{"compound": "Rh3Se8", "space_group": "R-3", "method": "r²SCAN", "ratio of the second-largest to the largest principal plasma energy": 1, "flat-surface absorptance averaged over the solar spectrum [%]": 56, "visible light transmission (VLT) at 200 nm film thickness [%]": 0.00, "Q_LSP (−ε′/ε″) at 555 nm": 0.00, "reflectance at 555 nm [%]": 48, "reflectivity difference ΔR between polarisations at λ = 555 nm [points]": 12}
{"compound": "Mg₄TiN₄", "space_group": "No. 2", "method": "HSE", "HSE06 BTE lattice thermal conductivity κL in the best-conducting direction at 300 K [W m-1 K-1]": 14.50, "ΔκL/κL from natural to isotopically pure composition (HSE06, 300 K) [%]": 2.28}
{"compound": "2H-LiNbS₂", "space_group": "No. 194", "method": "HSE", "mean atomic volume [Å^3/atom]": 15.6, "observed": "volume 15.49 Å³/atom (diffraction)"}
{"compound": "MgZn3O4", "space_group": "P-43m", "method": "r²SCAN", "magnetization M [μB/atom]": 0.00}
{"compound": "half-Heusler TaRhSn", "method": "r²SCAN", "r2SCAN phonon thermal conductivity in the a direction at 300 K from Boltzmann transport theory [W m-1 K-1]": 19.16, "b-axis lattice thermal conductivity at 300 K from the Boltzmann transport equation with r2SCAN [W m-1 K-1]": 19.16, "κL,c(300 K) from DFT (r2SCAN) + phonon BTE [W m-1 K-1]": 19.16, "phonon MFP at 50% of cumulative κL at 300 K from the Boltzmann transport equation with r2SCAN [nm]": 59.3, "isotopically pure average lattice thermal conductivity at 300 K (r2SCAN, BTE) [W m-1 K-1]": 19.52, "four-phonon contribution to the total scattering rate of heat-carrying phonons at 300 K (BTE, r2SCAN) [%]": 3.1}
{"compound": "GaMoO₄", "space_group": "No. 109", "method": "r²SCAN", "remark": "without LO-TO splitting", "maximum zone-center phonon frequency (no LO-TO splitting) [cm^-1]": 837}
{"compound": "TiGe₂O₆", "space_group": "No. 136", "method": "HSEsol", "enthalpy of formation [eV atom⁻¹]": -2.28}
{"compound": "InAs", "space_group": "P42/mnm", "system": "temperature: 300, grain: 20", "method": "Boltzmann equation in PET-MAD, on a structure that the potential relaxed and DFT didn't", "relative coherence contribution to the lattice thermal conductivity at 300 K (BTE, machine-learned potential) [%]": 0.72, "relative contribution of four-phonon processes to the scattering of heat-carrying modes at 300 K, from the Boltzmann transport equation with a machine-learned potential [%]": 16.5, "MLIP-BTE mean free path Λ50 at 50% thermal conductivity accumulation at 300 K [nm]": 128.4, "MLIP lattice thermal conductivity in the a direction at 300 K from the phonon BTE [W m-1 K-1]": 9.01, "κ_lat along the b axis at 300 K from the phonon Boltzmann equation with a machine-learned potential [W m-1 K-1]": 9.01, "lattice thermal conductivity along [001] at 300 K obtained by solving the BTE with MLIP force constants [W m-1 K-1]": 12.02, "observed": "InAs (F-43m): thermal conductivity 0.26 W/(cm K) (300 K), thermal conductivity 0.273 W/(cm K) (300 K, lattice part)"}
{"compound": "In₄SnSe₄", "space_group": "No. 205", "method": "r2SCAN+rVV10", "modulus of rigidity (G) [GPa]": 16, "modulus of elasticity [GPa]": 40}
{"compound": "Ca₂Zr₃O₈", "space_group": "No. 12", "method": "HSE", "computed Eg (direct) [eV]": 5.51}
{"compound": "Fe₄CoGe", "space_group": "No. 123", "method": "r²SCAN", "volumetric mass density [g/cm3]": 8.20, "formation energy ΔEcp relative to the most competing phases [meV per atom]": 107, "crystal binding energy relative to isolated atoms [eV atom⁻¹]": 4.56, "total DOS at the Fermi energy [per eV per atom]": 0.46}
{"compound": "(221)-oriented Zr₃HgO surface", "space_group": "No. 221", "method": "GGA-PBEsol", "E_surf [J m-2]": 1.75}